Simulation summary

CrB₂ (R3̄m, #166), biaxially strained by +1.2% in the (101̄0) plane by SevenNet-0 (machine-learned potential) → volume 8.1 Å³ per atom; vs lab value: unstrained CrB2 (P6/mmm): volume 7.82 Å³/atom (diffraction)
AgGaSO (Pc), P1 order with 50% unlike pairs by DFT (LDA) → volume 16.4 Å³ per atom
OsHBr₂Cl₄ (C2/m, #12) by r2SCAN+D3(BJ) → volume 24.6 Å³ per atom
AlW₂ZrC₄ (C2/m, #12) by DFT (r2SCAN) → volume 10.7 Å³ per atom
Zn₂SrBaSi₂ (P6̄m2, #187) by DFT (PBEsol) → volume 24.5 Å³ per atom
NbTe₄ (P4/mcc, #124), biaxially strained by +1.5% in the (100) plane by DFT (r2SCAN) → volume 31.0 Å³ per atom; vs lab value: unstrained NbTe4 (P4/mcc): volume 28.88 Å³/atom (diffraction)
Zn₇CaO₈ (P3m1, #156) by DFT (PBEsol) → volume 12.4 Å³ per atom
Cu₇MgO₈ (Cm, #8) by SevenNet-l3i5 (machine-learned potential) (remark: doubtful: it relaxed to a cell whose proportions differ from the given one's by over 8%) → volume 11.7 Å³ per atom
PdLa₂As₂ (P6₃/mmc, #194) by r2SCAN+SOC → volume 25.4 Å³ per atom
In₅Au₂ (C2/m, #12) by hybrid DFT (HSE06) → volume 23.9 Å³ per atom
MnNiSe2O8 (P-3m1) by MACE-MPA-0 (machine-learned potential) (remark: not the ground state) → volume 13.6 Å³ per atom
Al₄NPAs₂ (P3m1, #156) by DFT (r2SCAN) → volume 18.9 Å³ per atom
AuFeHfSi₂ (I4̄m2, #119) by DFT (PBEsol) → volume 14.7 Å³ per atom
Be₂PN₃ (Cmc2₁, #36) by hybrid DFT (HSE06) → volume 7.7 Å³ per atom
TaHf₂S₂Se₄ (Cm, #8) by rev-vdW-DF2 → volume 22.8 Å³ per atom
In₃Y₂LaSe₆ (C2/c, #15) by hybrid DFT (HSE06) → volume 29.7 Å³ per atom
Sr2WTiO6 (C2/m), -0.8% uniaxial strain along [100] by SevenNet-l3i5 (machine-learned potential) → volume 12.9 Å³ per atom
La5ZnPb3 (P63/mcm), -1.6% biaxial strain in the (0001) plane by DFT (r2SCAN) → volume 31.9 Å³ per atom
C₂H₁₂Ga₂N₂ (P2₁/c, #14) by r2SCAN+D3(BJ) → volume 9.4 Å³ per atom
Xe (P6₃/mmc, #194), at 4 GPa by PET-OMat-S+D3(BJ) (machine-learned potential) → volume 40.5 Å³ per atom
Ti3Si5C8 (P3m1) by DFT (r2SCAN) → volume 11.4 Å³ per atom
Re3Ir (Pm-3m), +1% biaxial strain in the (001) plane by PET-OMat-S (machine-learned potential) → volume 15.0 Å³ per atom
Mn₄TaTi₃ (C2/m, #12) by r2SCAN+rVV10 → volume 13.2 Å³ per atom
perovskite-type Mn₄C, under uniaxial strain of +3.6% in the [001] direction by DFT (r2SCAN) (remark: doubtful) → volume 12.5 Å³ per atom
InZn₃Ca (I4mm, #107), biaxially strained by -2% in the (100) plane by DFT (PBEsol) → volume 19.8 Å³ per atom
ZnRu₄V₂Si (P4/nmm, #129), biaxially strained by +4.5% in the (100) plane by DFT (PBEsol) → volume 13.5 Å³ per atom
InCuCo (I4mm, #107), at 4 GPa by HISS → volume 13.5 Å³ per atom
Pb3Cd2Te5 (R-3m) by PET-MAD-S 1.6 (machine-learned potential) → volume 32.2 Å³ per atom
AlZn₂Y (P6₃/mmc, #194) by MS-PBEl → volume 19.0 Å³ per atom
FeS (P6̄m2, #187) by MS-PBEl (remark: not the ground state; doubtful) → volume 15.2 Å³ per atom; vs lab value: FeS (P-62c): volume 15.10 Å³/atom (diffraction)
Pt₅Ir (C2/m, #12), at 4 GPa by HSE12 → volume 14.7 Å³ per atom
CoGa2S4 (I-4), spins parallel by DFT (PBEsol) → volume 19.7 Å³ per atom